[r2SCAN+U] trigonal Eu2SBr2 (P-3m1): divalent-to-trivalent valence transition energy = 1.71 eV per ion, volumetric shrinkage −ΔV/V on valence change from 2+ to 3+ = 12.7 %
[r2SCAN] cubic Fe3Ir (Fm-3m): volume per atom = 13 A^3/atom
[r2SCAN+U] wilhelmkleinite (ZnFe2(AsO4)2(OH)2): magnetization M = 0.0 μ_B/atom
[HSE06] rhombohedral calcium magnesium carbonate (R32): calculated band gap = 7.0 eV
[r2SCAN0] rhombohedral magnesium hafnate (R-3): heat of formation = -3.5 eV atom⁻¹
[PBE] cubic BaPt2 (Fd-3m): heat of formation = -0.8 eV atom⁻¹
[r2SCAN] monoclinic Li4NiCr3O8 (C2/m): heat of formation = -2.2 eV atom⁻¹
[r2SCAN+U] monoclinic RbCo2O3 (Cc): calculated minimum direct band gap = 1.47 eV
[r2SCAN] monoclinic Ba2ThO4 (P21/c), spin polarization neglected: volume per atom = 20 A^3/atom
[r2SCAN+rVV10] triclinic Bi3O2ClF4 (P-1): magnetization M = 0.0 μ_B/atom
[r2SCAN+U] rhombohedral manganese niobate (R3): magnetization M = 0.0 μ_B/atom
[r2SCAN+U] spinel Co2TiO4 (Fd-3m): density = 5.06 g/cm^3, ΔE vs. competing phases = 32 meV per atom [lab value: density 5.1 g/cm³ (cubic, 298 K)]
[PBE] cubic Cs4NaI3 (Pm-3m): calculated minimum direct band gap = 0.99 eV
[r2SCAN] orthorhombic Ca3As4 (Fdd2): magnetization M = 0.0 μ_B/atom
[r2SCAN+D4] monoclinic MoO(OH)2 (Cc): volume per atom = 11 A^3/atom
[r2SCAN] Na5Co2S5 (I4mm): magnetization M = 0.0 μ_B/atom
[r2SCANh] tetragonal SrPtGeSb2 (I4mm): magnetization M = 0.0 μ_B/atom
[PBE] NdBi2O4Cl (P4/mmm): density = 7.60 g/cm^3, ΔE vs. competing phases = -72 meV per atom
[r2SCAN+D4] trigonal chlorine cyanide (P-3m1): density = 1.27 g/cm^3
[r2SCAN+rVV10] cubic Cs2Pb2O3 (I213): density = 6.63 g/cm^3, ΔE vs. competing phases = -48 meV per atom, cohesive energy per atom = 3.76 eV atom⁻¹
[HSE06] tetragonal Tl2CdGeTe4 (I-42m): calculated band gap = 0.9 eV
[LDA against the same mixture] monoclinic Rb2Sc2SnSe5 (P21/m), compare: mixture: LDA decomposition energy (compound minus competing-phase mixture) = 44 meV per atom
[r2SCAN] monoclinic Gd2Ir11B4 (C2/m): volume per atom = 14 A^3/atom
[PBE] cubic LuAuGe (F-43m), compare: structure: DFT-PBE atomic volume = 22.43 A^3/atom, PBE formation energy = -0.699 eV atom⁻¹ [lab value: LuAuGe (P63mc): volume 19.68 Å³/atom (diffraction)]
[r2SCAN+rVV10] monoclinic selenium disulfide (C2): heat of formation = 0.0 eV atom⁻¹
[PBE] cubic ErTl3 (Pm-3m) (remark: 4f levels left out): calculated band gap = 0.0 eV
[r2SCAN] tetragonal Ca2W2Si2C (I4/mmm): magnetization M = 0.0 μ_B/atom
[PBE0] rhombohedral LiLuO2 (R-3m): heat of formation = -3.0 eV atom⁻¹
[r2SCAN+rVV10] monoclinic CaPbFe2O6 (C2/m): density = 5.50 g/cm^3, ΔE vs. competing phases = 181 meV per atom, cohesive energy per atom = 4.94 eV atom⁻¹
[HSE06] orthorhombic V6SeS11 (Pmn21): calculated band gap = 0.7 eV
[r2SCAN] delafossite copper tantalum nitride: calculated minimum direct band gap = 0.99 eV
[DD-r2SCANH with spin-orbit coupling] monoclinic Tl2ZnBr4 (P21/m): calculated band gap = 4.7 eV